When CoAl5(BO3)6 (P321) is calculated with r2SCAN, the magnetic moment is 0.00 μB/atom.

We ran HSE06 on Ga4SiS4 (I-4) and found that its calculated band gap is 3.02 eV.

When zinc-blende MnSe (F-43m) is calculated with r2SCAN, the calculated least direct gap is 2.23 eV. Measurements on MnSe (F-43m) find a band gap of 3.4 eV (film).

When Nb3W2S10 (P-3m1) is calculated with r2SCAN, from the optical spectrum, the plasma energy of the free electrons is 3.27 eV.